r2SCAN+D3(BJ) run on KAs4N3O6 (space group P6/mmm) finished: median optical excitation energy = 7.707 eV
r2SCAN+rVV10 run on Nb2O5 (space group P-1), at 8 GPa finished: me* = 1.43 m₀; vs lab value: Nb2O5 (α): electron mass = 4 m_e (oxygen-deficient, n-type, Seebeck effect)
WC run on MnCo2PdNi4 (space group Pmmm) finished: magnetic moment per atom = 1.10 μB/atom
GW (G0W0@r2SCAN) run on C8H20AsLiO4 (space group #15), at 3 gigapascals finished: theoretical energy gap = 2.07 eV
DFT (r2SCAN) run on MgIn2ZrN4 (space group Pmm2) finished: hole effective mass (harmonic mean over directions) = 0.753 m₀
SevenNet-l3i5 (machine-learned potential) run on NbSb6O12 (space group #148) (remark: without LO-TO splitting) finished: highest Γ-point phonon frequency = 829 1/cm
TASK run on Pb4H8N2S2 (space group #15) finished: theoretical minimum vertical band gap = 3.085 eV
hybrid DFT (HSE06) run on Cd6ZnS2Se5 (space group R3m), -3.6% biaxial strain in the (0001) plane finished: theoretical minimum vertical band gap = 1.474 eV
PBEsol+D3(BJ) run on lithium cadmium tin sulfide Li2CdSnS4 (space group #121) finished: hole effective mass (harmonic mean over directions) = 0.536 m₀, isotropic shear modulus μ (Hill approximation) = 14.99 GPa, Young's modulus (Voigt–Reuss–Hill average) = 40.50 GPa, C11 = 62.71 GPa, C12 = 46.60 GPa
hybrid DFT (HSE06) run on calcium iron iridium germanide CaFeIrGe2 (space group #119), (100)-plane biaxial strain: +1.5%, cell clamped out of plane finished: D(E) averaged from about 0.2 eV below to about 0.2 eV above EF = 0.292 states/eV per atom, spin polarization near EF = 17.89 %, highest spin moment of any atom = 3.233 μ_B
DFT (PBEsol) run on lanthanum titanium aluminum oxide LaTiAl2O6 (space group #164) finished: 589 nm reflectivity = 13.26 %, 589 nm refractive index = 2.143, extinction coefficient k at 589 nm = 0.069, 193 nm refractive index = 2.257, extinction coefficient k at 193 nm = 0.936
PBEsol+D3(BJ)-ATM run on LaBi2O4Cl (space group P4/mmm) finished: theoretical minimum vertical band gap = 1.441 eV; vs lab value: LaBi2O4Cl (P21/c): band gap = 2.79 eV (powder, optical absorption edge)
hybrid DFT (HSE06) run on Ta4Ru2NiAl9 intermetallic (space group #99), (001) biaxial strain, ε = -1.5% finished: theoretical energy gap = 0.00 eV
DFT (r2SCAN) run on Ti2VAu (space group P42/mmc) finished: unit cell dimension a = 5.004 Å, c = 4.983 Å, volumetric mass density = 9.148 g cm⁻³, mean NN distance = 2.551 Å, smallest separation between any gold atom and another atom = 2.780 Å
DFT-LDA run on Y2Pd2In intermetallic (space group #127), at the lattice parameters of Np2Pd2In finished: D(E) averaged from about 0.2 eV below to about 0.2 eV above EF = 0.648 states/eV per atom
hybrid DFT (HSE06) run on K2MgGeS4 (space group #121) finished: average volume per atom = 24.3 Å³/atom
HSEsol run on Hf2SSeTe2 (space group Pmm2), at 1 GPa finished: theoretical energy gap = 0.00 eV
HSE06+D3 run on Kr (space group R-3m) finished: theoretical minimum vertical band gap = 8.647 eV, isotropic shear modulus μ (Hill approximation) = 0.87 GPa, Young's modulus (Voigt–Reuss–Hill average) = 2.22 GPa, E − E_fcc = 0.05 meV atom⁻¹, Voigt-Reuss-Hill Poisson ratio ν_VRH = 0.272; vs lab value: Kr (solid, Fm-3m): band gap = 11.7 eV (from Wannier series limit, n=2 and 3 lines, optical exciton series)
DFT (PBEsol) run on Pd6NiGa intermetallic (space group #123) finished: average volume per atom = 13.9 Å³/atom
DFT (PBEsol) run on ScAl2CNO (space group #166) finished: formation energy from the elements = -1.68 eV atom⁻¹
r2SCAN+D3(BJ) run on C4H6N4O4 (space group R-3) (remark: without LO-TO splitting) finished: highest Γ-point phonon frequency = 3532 1/cm
SevenNet-0 (machine-learned potential) run on Ge2Zn2STe3 (space group #123) finished: C44 = 19.79 GPa, Voigt-Reuss-Hill Poisson ratio ν_VRH = 0.269, longitudinal sound velocity vl (polycrystalline) = 3.749 km s⁻¹, transverse wave speed cT in a polycrystalline solid = 2.108 km s⁻¹, Debye temperature derived from elastic moduli = 241.3 K
hybrid DFT (HSE06) run on RbLiGeF6 (space group #149), (11-20) biaxial strain, ε = +1% finished: average volume per atom = 16.0 Å³/atom
r2SCANh run on Cd4Zn2S3Te3 (space group P3m1) finished: theoretical energy gap = 1.08 eV